Simulation summary

At the PBEsol level, InAl$_{2}$N$_{3}$ [I$\bar{4}$m2, No. 119] shows a G$_{H}$ of 87.91 GPa, a Young's modulus (Voigt–Reuss–Hill average) of 226.4 GPa, an elastic stiffness c11 of 330.0 GPa, an elastic stiffness c12 of 60.73 GPa and an elastic stiffness c13 of 145.9 GPa.
According to PET-OMAD-S (machine-learned potential), calcite LuBO$_{3}$ has a G$_{H}$ of 30.98 GPa, a Young's modulus (Voigt–Reuss–Hill average) of 84.99 GPa, an elastic stiffness c11 of 183.7 GPa, an elastic stiffness c12 of 90.84 GPa, an elastic stiffness c13 of 88.26 GPa and an elastic stiffness c33 of 118.7 GPa.
At the PET-OMat-S (machine-learned potential) level, Ru2RhAg [P3m1] shows a G$_{H}$ of 92.55 GPa, a Young's modulus (Voigt–Reuss–Hill average) of 240.0 GPa, an elastic stiffness c11 of 388.4 GPa, an elastic stiffness c12 of 149.8 GPa, an elastic stiffness c13 of 97.75 GPa and an elastic stiffness c33 of 320.3 GPa.
At the PBEsol level, elpasolite K$_{2}$NaAlF$_{6}$ shows a G$_{H}$ of 30.36 GPa, a Young's modulus (Voigt–Reuss–Hill average) of 75.81 GPa, an elastic stiffness c11 of 98.25 GPa, an elastic stiffness c12 of 26.26 GPa and an elastic stiffness c44 of 27.09 GPa.
At the PBEsol level, HfPtSi [F$\bar{4}$3m, No. 216] ((111) biaxial strain, ε = +0.75%) shows a G$_{H}$ of 69.02 GPa, a Young's modulus (Voigt–Reuss–Hill average) of 182.1 GPa, an energy difference ΔE with respect to the unstrained lattice of 1.697 meV/atom, a direction-averaged in-plane stress σ$_{ip}$ (positive for tension) of 2.288 GPa and a polycrystalline Poisson's ratio ν (Hill average) of 0.319.
At the PBEsol level, hexagonal-diamond Ge [P6$_{3}$/mmc, No. 194] shows a G$_{H}$ of 46.15 GPa, a Young's modulus (Voigt–Reuss–Hill average) of 112.3 GPa, an elastic stiffness c11 of 134.5 GPa, an elastic stiffness c12 of 37.21 GPa, an elastic stiffness c13 of 25.09 GPa and an elastic stiffness c33 of 150.8 GPa. Experiment gives Ge (Fd-3m) a shear modulus of 55.3 GPa and a Young's modulus of 131.6 GPa (isotropic aggregate from single-crystal elastic data).
According to PET-OMAD-S (machine-learned potential), ordered Zn$_{0.75}$Cd$_{0.25}$O [Pm$\bar{3}$m, No. 221] has a G$_{H}$ of 63.78 GPa, a Young's modulus (Voigt–Reuss–Hill average) of 170.3 GPa, a frequency of the highest optical mode at Γ in the computed cell of 536.1 1/cm, a polycrystalline Poisson's ratio ν (Hill average) of 0.336, a polycrystalline longitudinal elastic wave velocity v$_{l}$ of 5.968 km s⁻¹ and a transverse sound velocity v$_{t}$ of the polycrystalline aggregate of 2.970 km s⁻¹.
According to PBE, CdCS$_{3}$ [R$\bar{3}$c, No. 167] has a G$_{H}$ of 15.75 GPa, a Young's modulus (Voigt–Reuss–Hill average) of 42.42 GPa, an elastic stiffness c11 of 87.03 GPa, an elastic stiffness c12 of 43.80 GPa and an elastic stiffness c13 of 32.56 GPa.
According to PET-MAD-S 1.6 (machine-learned potential), Hf$_{3}$CN$_{2}$ [P$\bar{3}$m1, No. 164] has a G$_{H}$ of 149.9 GPa, a Young's modulus (Voigt–Reuss–Hill average) of 366.0 GPa, an elastic stiffness c11 of 411.0 GPa, an elastic stiffness c12 of 108.9 GPa, an elastic stiffness c13 of 137.9 GPa and an elastic stiffness c33 of 371.9 GPa.
According to PET-OMat-S+D3(BJ) (machine-learned potential), Al$_{3}$PAs$_{2}$ [P3m1, No. 156] has a G$_{H}$ of 41.24 GPa, a Young's modulus (Voigt–Reuss–Hill average) of 105.1 GPa, an elastic stiffness c11 of 140.7 GPa, an elastic stiffness c12 of 50.23 GPa, an elastic stiffness c13 of 41.29 GPa and an elastic stiffness c33 of 151.7 GPa.
At the PET-MAD-S 1.6 (machine-learned potential) level, ordered Mg$_{0.5}$Hg$_{0.5}$S [P$\bar{4}$m2, No. 115] shows a G$_{H}$ of 16.58 GPa, a Young's modulus (Voigt–Reuss–Hill average) of 45.31 GPa, an elastic stiffness c11 of 85.54 GPa, an elastic stiffness c12 of 36.80 GPa, an elastic stiffness c13 of 50.49 GPa and an elastic stiffness c33 of 63.81 GPa.
At the PBE level, rock-salt BaTe shows a G$_{H}$ of 16.57 GPa, a Young's modulus (Voigt–Reuss–Hill average) of 41.69 GPa, an elastic stiffness c11 of 67.14 GPa, an elastic stiffness c12 of 9.50 GPa and an elastic stiffness c44 of 11.24 GPa.
According to PET-OMAD-S (machine-learned potential), CsLaS$_{2}$ [R$\bar{3}$m, No. 166] has a G$_{H}$ of 17.41 GPa, a Young's modulus (Voigt–Reuss–Hill average) of 45.41 GPa, a frequency of the highest optical mode at Γ in the computed cell of 221.0 1/cm, a polycrystalline Poisson's ratio ν (Hill average) of 0.304, a polycrystalline longitudinal elastic wave velocity v$_{l}$ of 3.734 km s⁻¹ and a transverse sound velocity v$_{t}$ of the polycrystalline aggregate of 1.981 km s⁻¹.
At the PET-MAD-S 1.6+D3(BJ) (machine-learned potential) level, MgZnSe2 [P3m1] shows a G$_{H}$ of 21.36 GPa, a Young's modulus (Voigt–Reuss–Hill average) of 56.71 GPa, an elastic stiffness c11 of 85.12 GPa, an elastic stiffness c12 of 41.24 GPa, an elastic stiffness c13 of 35.19 GPa and an elastic stiffness c33 of 99.95 GPa.
According to PET-OMAD-S (machine-learned potential), cristobalite-type BPO$_{4}$ [I$\bar{4}$, No. 82] has a G$_{H}$ of 59.75 GPa, a Young's modulus (Voigt–Reuss–Hill average) of 131.9 GPa, an elastic stiffness c11 of 143.8 GPa, an elastic stiffness c12 of -38.52 GPa, an elastic stiffness c13 of 41.99 GPa and an elastic stiffness c33 of 153.8 GPa.
According to PET-OMAD-S (machine-learned potential), AuGaO2 [P63/mmc] has a G$_{H}$ of 61.16 GPa, a Young's modulus (Voigt–Reuss–Hill average) of 163.5 GPa, an elastic stiffness c11 of 244.5 GPa, an elastic stiffness c12 of 96.55 GPa, an elastic stiffness c13 of 108.6 GPa and an elastic stiffness c33 of 436.6 GPa.